First-principles data

r²SCAN+rVV10 gives orthorhombic Pb₃ZrSn₂O₉ (No. 25) an average volume per atom of 13.9 A^3/atom.
LDA gives rhombohedral HfTa₂MoC₄ (No. 160) an average volume per atom of 10.8 A^3/atom.
rigid-ion Morse (force field) gives monoclinic GeSi₂O₆ (No. 5) (-0.75% biaxial strain parallel to (001)) an average volume per atom of 13.6 A^3/atom.
vdW-DF-cx gives hcp Tc (-1.2% [11̄00] uniaxial strain) an average volume per atom of 14.0 A^3/atom. As measured, unstrained Tc (P63/mmc) has a volume of 14.30 Å³/atom (diffraction).
MACE-MPA-0 (machine-learned potential) predicts that cubic HgSb₃ (No. 221) has an average volume per atom of 26.9 A^3/atom.
PBE+D3(BJ) predicts that ice VIII (H₂O) (+1% biaxial strain parallel to (001)) has an average volume per atom of 6.3 A^3/atom. As measured, unstrained H2O (I41/amd) has a volume of 6.20 Å³/atom (diffraction).
PBEsol predicts that 2H-Ge (+3.6% biaxial strain parallel to (101̄0)) has an average volume per atom of 24.1 A^3/atom. In experiments on unstrained Ge (Fd-3m), the volume is 22.64 Å³/atom (298 K, diffraction).
MACE-MPA-0 (machine-learned potential) gives monoclinic Y₂GeSiO₇ (No. 8) (+2% biaxial strain parallel to (001)) an average volume per atom of 14.2 A^3/atom.
PBEsol predicts that tetragonal LuMn₄Al₈ (No. 139) has an average volume per atom of 14.2 A^3/atom.
PW91 predicts that monoclinic BaPI (No. 9) has an average volume per atom of 36.9 A^3/atom.
PBE gives tetragonal CoGe₃ (No. 136) an average volume per atom of 17.4 A^3/atom.
PBEsol predicts that tetragonal NbW₂Ge₃Si₃ (No. 107) (-1% biaxial strain parallel to (100)) has an average volume per atom of 14.3 A^3/atom.